First-principles data

BaSnS₃ in R3̄c
functional: MGGAC
calculated smallest direct gap: 0.801 eV

Al₅As₄Sb in R3m, on the lattice of Ga5As4Sb
functional: evGW0@PBEsol
calculated smallest direct gap: 1.857 eV

GeSe₂ in P4₁2₁2
functional: GLLB-SC
calculated smallest direct gap: 2.497 eV
expt.: GeSe2 (P21/c): band gap = 2.74 eV (at an unstated temperature)

RbCsMgBrCl₃ in I4mm, +2% biaxial strain in the (001) plane
functional: DD-r2SCANH
calculated smallest direct gap: 7.855 eV

CuAu-ordered GaAlAs₂ in P4̄m2, at 8 GPa
functional: r²SCAN
calculated smallest direct gap: 1.711 eV

Al₂GeS in I4̄2d
functional: GGA-PBEsol
calculated smallest direct gap: 1.429 eV

Ti₂HgCl₄ in C2/m
functional: r²SCAN
calculated smallest direct gap: 0.410 eV

ZnBiI in Cmcm, -1.6% uniaxial strain along [001]
functional: PBEsol0
remark: doubtful
calculated smallest direct gap: 1.219 eV